Simulation summary

At the rVV10 level, a sheet of α-ZrNCl in Pmmn (3 layers) shows an average electron effective mass of 0.37 m0.

At the HISS level, an Ir-on-Mg substitution in Mg₂PN₃ in Cmc2₁ (site fraction 1/12) shows a calculated largest spacing between adjacent energy levels near the Fermi level of 3.166 eV, a calculated electronic gap between occupied and empty levels of 3.166 eV, a total spin moment m_s of the cell of 1 μ_B and a maximum site-projected spin moment of 0.577 μ_B. When undoped Mg2PN3 (Cmc21) is measured, the band gap is 5.0 eV (powder, diffuse reflectance).